MoGaAs in I4mm, tetragonal, -0.8% (110) biaxial strain | LDA | density of states within about 0.2 eV of the Fermi level 0.222 states/eV per atom | mean Fermi velocity 3.598 10⁵ m/s | energy relative to the unstrained cell 2.416 meV/atom | mean in-plane stress, positive in tension -3.578 GPa
Ge<sub>2</sub>Si<sub>3</sub> in R-3m, rhombohedral | r2SCAN | mean electron effective mass 0.26 electron masses
InGaAsSb in Pmm2, +2.4% biaxial strain in the (001) plane | PBE+D3 | volume 30 Å³ per atom
AlGa<sub>2</sub>N<sub>3</sub> in P3m1, trigonal | PET-OMat-S (machine-learned potential) | shear modulus (Hill average) 112.9 GPa | Young's modulus (Hill average) 278.8 GPa | elastic constant C11 354.9 GPa | elastic constant C12 100.9 GPa | elastic constant C13 70.13 GPa | elastic constant C33 385.3 GPa
1T-PtTe<sub>2</sub>, at a pressure of 3 GPa | PBE+D3(BJ) | change in volume -3.664 %
Hg<sub>4</sub>SSe<sub>3</sub> in Cm, monoclinic | PET-MAD-S 1.6 (machine-learned potential) (remark: without LO-TO splitting) | highest zone-center phonon frequency 234 cm⁻¹
Ba<sub>5</sub>In<sub>4</sub>S<sub>7</sub>Te<sub>4</sub> in Imm2, orthorhombic, +2% (001) biaxial strain | PBEsol | computed smallest direct gap 0.975 eV [observed: unstrained Ba5In4S7Te4 (Imm2): band gap = 2.13 eV (optical absorption edge)]
layered LiCoO₂ in R3̄m | PBE+U | computed band gap 2.5 eV